Formula, Symmetry, System, lab value, Functional, Atomic volume [Å³/atom]
HfTi3N4, Pmmm, -, -, r2SCAN meta-GGA, 10.1
MnP-type palladium monosilicide, "Pnma, #62", uniaxially strained by -1.2% along [001], unstrained PdSi (Pnma): volume 14.51 Å³/atom (diffraction), HSE06 hybrid DFT, 14.6
Cs4BaSr3Bi4, I-42m, -1.6% biaxial strain in the (001) plane, -, r2SCAN meta-GGA, 51.0
CaIrCoSi₂, "I4̄m2, #119", -, -, vdW-DF3-opt2, 15.8